[vdW-DF-cx] NRhSr2Zn [#123]: volume = 21 Å³/atom
[DFT-PBEsol] CrFe2Ni5 [#139], (001) in-plane biaxial strain of -1% (remark: doubtful): volume = 11 Å³/atom
[DFT-HSE06] BiS3Y4 [#139]: volume = 24 Å³/atom
[DFT-PBEsol] Ag5Pd3Al [Imm2], -2.4% biaxial strain in the (010) plane: volume = 15 Å³/atom
[r²SCAN+rVV10] PbRu2Sn3 [#42]: volume = 20 Å³/atom
[EAM (force field)] AlPd5 [#59]: volume = 15 Å³/atom
[DFT-r2SCAN] BeSe2 [Pnnm], at 4 GPa: volume = 17 Å³/atom
[DFT-HSE06] Al [Pm-3n]: volume = 17 Å³/atom [expt.: Al (Fm-3m): volume = 16.60 Å³/atom (diffraction)]
[PET-OMAD-S+D3(BJ) (machine-learned potential)] C10H10F6IN2P [#12]: volume = 11 Å³/atom [expt.: volume = 12.51 Å³/atom (240 K, diffraction)]
[DFT-PBEsol] C5Mo2Si2Ti [#156]: volume = 12 Å³/atom
[DFT (LDA)] Kr [P63/mmc], -1% uniaxial strain along [1-100]: volume = 38 Å³/atom
[DFT-PBEsol] Li3Sn [#225]: volume = 17 Å³/atom
[DFT-r2SCAN] CNNa [#9], under 0.5 GPa pressure: volume = 16 Å³/atom
[SevenNet-l3i5 (machine-learned potential)] ordered Mg1.5Zn0.5Au [#65], under uniaxial strain of -3% in the [010] direction: volume = 18 Å³/atom
[GFN1-xTB (tight binding)] ordered In0.8Al0.2P0.8Sb0.2 [#44], (001) in-plane biaxial strain of -3%: volume = 26 Å³/atom
[HISS+SOC] Si [#166] (remark: doubtful: it relaxed to a cell whose proportions differ from the given one's by over 8%): volume = 14 Å³/atom [expt.: Si (Fd-3m): volume = 20.02 Å³/atom (298 K, diffraction)]
[PET-OMat-S+D3(BJ) (machine-learned potential)] As2Ga3Sb [#157]: volume = 25 Å³/atom
[SevenNet-l3i5 (machine-learned potential)] CsCl-type CoSi, under uniaxial strain of +1.6% in the [001] direction: volume = 11 Å³/atom
[rVV10] SnZrSe2Te2 [C2/m]: volume = 30 Å³/atom
[DFT-r2SCAN] Pt2Si3 [#164]: volume = 16 Å³/atom
[DFT-r2SCAN] Al2AsGaP2 [#107], (110) in-plane biaxial strain of +1%: volume = 17 Å³/atom
[DFT-PBEsol] O2Sc [#12], (001) in-plane biaxial strain of -2.4%: volume = 10 Å³/atom
[BEEF-vdW] IrMn [#123], (001) in-plane biaxial strain of +1.5%: volume = 14 Å³/atom [expt.: unstrained IrMn (P4/mmm): volume = 13.53 Å³/atom (diffraction)]
[PET-OMat-S (machine-learned potential)] ordered PbS0.625Se0.375 [#12], C2/m ordered phase, 46% dissimilar pairs: volume = 28 Å³/atom